First-principles data

With HISS, we obtain for a (100)-oriented orthorhombic WP₂ surface (7.9 Å film) a theoretical band gap E_g of 0.00 eV. In the lab, bulk WP2 (Cmc21) shows a band gap of 0 eV (a metal, no gap).
With r2SCAN, we obtain for a (11-20)-oriented RbNiBr₃ surface (space group P6₃/mmc) (10.9 Å film) (remark: not the ground state) a theoretical band gap E_g of 1.28 eV.
With HSE12s, we obtain for PTe (space group C2/m) a theoretical band gap E_g of 0.00 eV.
With HSE06, we obtain for a (110)-oriented Fr₂TeS₂ surface (space group Cmc2₁) (12.8 Å film) a theoretical band gap E_g of 2.45 eV.
Calculations on a (100)-oriented Li₂InSbSe₄ surface (space group I-4m2) (11.1 Å film) with HSE06 yield a theoretical band gap E_g of 0.39 eV.
Calculations on Li6P2Te3Se5 (space group P1) with HSE06 yield a theoretical band gap E_g of 2.17 eV.
With LDA, we obtain for MnCr₂TaO₈ (space group Cmmm) (remark: not the ground state) a theoretical band gap E_g of 0.00 eV.
Calculations on a (110) film of MgF₂ (about 10 Å thick, with H for the outermost F) with HSE06 yield a theoretical band gap E_g of 4.90 eV.
With HSE12s, we obtain for a (110)-oriented TaW₂Mo surface (space group P4mm) (9.0 Å film) a theoretical band gap E_g of 0.00 eV.
With HSE06, we obtain for K₂CuVS₄ (space group Fddd) a theoretical band gap E_g of 2.30 eV.
Calculations on a (010)-oriented Zr₂Ta₃Ge₄ surface (space group P2₁/c) (13.9 Å film) with HSE06 yield a theoretical band gap E_g of 0.00 eV.
With HISS, we obtain for Ni₂Cu₃AlIn₄ (space group Cm) a theoretical band gap E_g of 0.00 eV.
Calculations on BaTaO₃ (space group Pm-3m) with PBEsol yield a theoretical band gap E_g of 0.00 eV.
Calculations on MgNi₂Ga (space group P4/mmm) with r2SCAN yield a theoretical band gap E_g of 0.00 eV.
With vdW-DF-cx, we obtain for a (100)-oriented MoAl surface (space group P4/nmm) (4.8 Å film) a theoretical band gap E_g of 0.00 eV.
With PBEsol+DMFT, we obtain for Al4Co4Ni4Cu3Ag (space group Immm) a theoretical band gap E_g of 0.00 eV.
Calculations on the (100) surface of In2AlN2As (space group Imm2) (7.3 Å film) with r2SCAN yield a theoretical band gap E_g of 1.10 eV.
With HISS, we obtain for Ba3Ge4 (space group Immm) a theoretical band gap E_g of 0.00 eV.
With rMS-RPBEl, we obtain for Zn₅Se₂Te₃ (space group Imm2) a theoretical band gap E_g of 1.07 eV.
Calculations on a (110)-oriented BaSc₄Al₅ surface (space group P4/mmm) (9.8 Å film) with HSE03 yield a theoretical band gap E_g of 0.00 eV.
Calculations on a (010)-oriented Hf₂NiP surface (space group P2₁/m) (5.3 Å film) with MS0 yield a theoretical band gap E_g of 0.00 eV.
With HSE03, we obtain for a (110)-oriented IrRh₄Al₅ surface (space group P4/mmm) (8.4 Å film) a theoretical band gap E_g of 0.00 eV.
With HSE06, we obtain for BaAu₂SnSeS₃ (space group P1) a theoretical band gap E_g of 1.84 eV.
With HSE06, we obtain for a (11-20)-oriented CuGeAsS surface (space group R3m) (3.8 Å film) a theoretical band gap E_g of 1.80 eV.